{"formula": "rhombohedral GeSc4Zn3", "sg": "R-3m", "xc": "r²SCAN", "D(E_F) [per eV per atom]": 0.71}
{"formula": "monoclinic AlCa2O5Ti", "sg": "Cc", "xc": "r2SCAN+U shifted to the HSE06 gap", "refractive index n at 589 nm for polarisation normal to (100)": 1.86, "index of refraction along b at a wavelength of 589 nm": 2.12, "index of refraction for c-polarized light (589 nm)": 2.13}
{"formula": "Cs2CaCl3F", "sg": "Immm", "xc": "r2SCAN+rVV10", "average volume per atom [A^3/atom]": 30.5}
{"formula": "tetragonal Co4IrNi15", "sg": "P4/mmm", "xc": "r²SCAN", "N_3d(E_F) of Co in states/(eV·Co atom)": 1.07, "N_3d(E_F) of Ni in states/(eV·Ni atom)": 0.94, "N_5d(E_F) of Ir in states/(eV·Ir atom)": 0.91}
{"formula": "hexagonal NbS2 (niobium disulfide)", "sg": "P63mc", "lab value": "NbS2 (phase not stated): formation enthalpy -356 kJ/mol (298.15 K)", "xc": "r2SCAN+rVV10", "E_f [eV per atom]": -1.22}
{"formula": "Mg2TeSe", "sg": "P4/mmm", "xc": "r²SCAN", "conduction-band density-of-states effective mass [m_e]": 0.26, "300 K effective density of conduction-band states N_C [per cm³]": 3.4e+18, "energy offset of the second conduction band from the first [eV]": 0.63, "hole effective mass [m_e]": 0.69, "m_h* (DOS) [m_e]": 2.9, "effective density of states in the valence band at 300 K [per cm³]": 1.2e+20}
{"formula": "orthorhombic ScZn3", "sg": "Cmcm", "xc": "r²SCAN", "mean Sc Bader volume [Å3]": 12.0, "mean Zn Bader volume [Å3]": 17.6}
{"formula": "monoclinic Br8Na2Sr3", "sg": "C2/m", "xc": "r2SCAN+rVV10", "mean Na Bader volume [Å3]": 10.5, "mean Sr Bader volume [Å3]": 19.3, "mean Br Bader volume [Å3]": 45.9}
{"formula": "KTlIrF6", "sg": "P-31c", "xc": "r²SCAN", "hole effective mass in the ab plane [m_e]": 10, "c-axis hole effective mass [m_e]": 20}
{"formula": "Mn4SnSe8", "sg": "R-3m", "xc": "r²SCAN", "E_f [eV per atom]": -0.65}
{"formula": "alpha-cristobalite SiO2", "sg": "P41212", "lab value": "Debye temperature 475 K (α-cristobalite, calorimetric, low-temperature limit, approximate); SiO2 (C2/c): mean speed of sound 5.042 km/s (measured elastic constants); SiO2 (amorphous): transverse speed of sound 3700 m/s; SiO2 (amorphous, fused quartz): longitudinal speed of sound 5968 m/s", "xc": "r²SCAN", "bulk modulus divided by modulus of rigidity": 0.35, "longitudinal sound velocity [km s⁻¹]": 5.56, "shear wave velocity [km s⁻¹]": 4.29, "Debye velocity [km s⁻¹]": 4.58, "Debye temperature [K]": 561, "lower limit of lattice thermal conductivity [W m⁻¹ K⁻¹]": 1.3}
{"formula": "Nb5MoRu2", "sg": "I4/mmm", "xc": "r²SCAN", "N_4d(E_F) of Nb in states/(eV·Nb atom)": 0.45, "N_4d(E_F) of Mo in states/(eV·Mo atom)": 0.70, "N_4d(E_F) of Ru in states/(eV·Ru atom)": 0.42}